AM05 gives PbGe<sub>2</sub>C (P-6m2) a formation energy of 0.7 eV atom⁻¹.

PBEsol gives Fe<sub>2</sub>PtNi (Pmmm) a cell volume per atom of 12 Å³ per atom.

PBEsol gives RbAgIn<sub>2</sub>Br<sub>8</sub> (P-1) (at 2 gigapascals) a cell volume per atom of 28 Å³ per atom.

PBEsol predicts that HfScN2 (P4/nmm) has a mean density of states in a window of roughly ±0.2 eV centred on E<sub>F</sub> of 0.231 states/eV per atom.

LDA gives fluorite-type SiO<sub>2</sub> (Fm-3m) a structural energy difference relative to the C2221 form of 1048 meV per atom.

MS2 predicts that hcp Ru (P6<sub>3</sub>/mmc) (at 2.5 gigapascals) has a computed energy gap of 0.0 eV. When Ru (P63/mmc) at ambient pressure is measured, the band gap is 0 eV (a metal, no gap).

LDA predicts that 8H-SiC (P6<sub>3</sub>mc) (uniaxial strain ε = -3% along [0001]) has a cell volume per atom of 10 Å³ per atom. In the lab, unstrained SiC (8-layer polytype, P63mc) shows a volume of 10.34 Å³/atom (diffraction).

PET-MAD-S 1.6 (machine-learned potential) predicts that Na<sub>3</sub>Li<sub>3</sub>CdBr<sub>8</sub> (C2/m) ((100) in-plane biaxial strain of -0.75%) has a cell volume per atom of 25 Å³ per atom.

LDA gives BN (P-6m2) ((0001) in-plane biaxial strain of -2.4%) a strain-induced change in total energy of 38.18 meV per atom and a mean in-plane stress σ<sub>∥</sub> (positive = tensile) of -30.87 GPa.

PBE gives Cr6InP4 (P-6m2) a computed band gap on the k-point mesh, which may exceed the true gap (0 if below 0.1 eV) of 0.00 eV.

rVV10 predicts that rhombohedral CrCl<sub>3</sub> has a density of 2.946 g cm⁻³, a mean nearest-neighbour (NN) spacing of 2.367 angstrom, an a-axis length of 6.015 angstrom, a unit cell dimension c of 17.09 angstrom and a mean bond length between the Cl site and its 2 nearest neighbours of 2.368 angstrom. As measured, CrCl3 (R-3) has a = 5.942, c = 17.333 Å (rhombohedral, single crystal, hexagonal axes, below 240 K transition, X-ray diffraction). As measured, CrCl3 (hexagonal) has a density of 2.87 g/cm³ (298 K).

PBEsol gives KLaHfTiO<sub>6</sub> (Pmm2) (+2.4% (100) biaxial strain, out-of-plane dimension fixed) a mean in-plane stress σ<sub>∥</sub> (positive = tensile) of 7.093 GPa.

LDA (VWN) predicts that CoNiSi<sub>4</sub> (R-3m) (+2% (0001) biaxial strain, out-of-plane dimension fixed) has a mean density of states in a window of roughly ±0.2 eV centred on E<sub>F</sub> of 0.204 states/eV per atom.

PBE+D3(BJ) gives TaW<sub>2</sub>MoS<sub>8</sub> (Pmm2) a cell volume per atom of 18 Å³ per atom.

AM05 predicts that CuAu-I-type Ga<sub>2</sub>SbAs (at 4 gigapascals) has a cell volume per atom of 25 Å³ per atom.

RPBE predicts that Sn<sub>3</sub>Ge<sub>2</sub>SiN<sub>8</sub> (Pm) (uniaxial strain ε = +0.75% along [100]) (remark: doubtful) has a reciprocal of the direction-averaged inverse hole effective mass of 1.845 m_0.

GW (G0W0 from PBE) gives CdS (F-43m) (keeping the CdSe lattice) a computed smallest valence-to-conduction band gap at the same k-point of 1.576 eV. Experiment gives unstrained CdS (hexagonal, P63mc) a band gap of 2.42 eV.

AM05 gives rocksalt TiN (Fm-3m) a mean density of states in a window of roughly ±0.2 eV centred on E<sub>F</sub> of 0.398 states/eV per atom and a mean Fermi speed of 7.428 10⁵ m/s.

PBE+U gives CaAlVO5 (P3121) a largest local spin magnetic moment μ<sub>spin</sub> of 0.000 Bohr magnetons.

PBEsol predicts that Ta<sub>2</sub>Cr<sub>3</sub>NbC<sub>6</sub> (Pmmm) (uniaxial strain ε = +1.5% along [010]) has a longest Nb–neighbour distance in the first coordination sphere of 2.177 angstrom and a mean lateral strain ε<sub>lat</sub> of -0.192 %.

r²SCAN predicts that Hf<sub>3</sub>V<sub>2</sub>N<sub>5</sub> (Immm) has a formation energy of -1.7 eV atom⁻¹.

mBJ gives ZnLaScO<sub>4</sub> (I4mm) an electron band mass of 1.14 m_0.

PET-OMat-S (machine-learned potential) predicts that TaNbSe<sub>5</sub> (I4mm) has a cell volume per atom of 41 Å³ per atom.

PBE+D3(BJ) predicts that Co<sub>5</sub>SbO<sub>12</sub> (C2/m) (strained +2.25% in shear between [010] and [001]) has a mean density of states in a window of roughly ±0.4 eV centred on E<sub>F</sub> of 0.619 states/eV per atom, a spin polarisation near the Fermi level of -68.59 %, a largest local spin magnetic moment μ<sub>spin</sub> of 0.678 Bohr magnetons, a strain-induced change in total energy of 0.217 meV per atom and a shear stress of 0.285 GPa.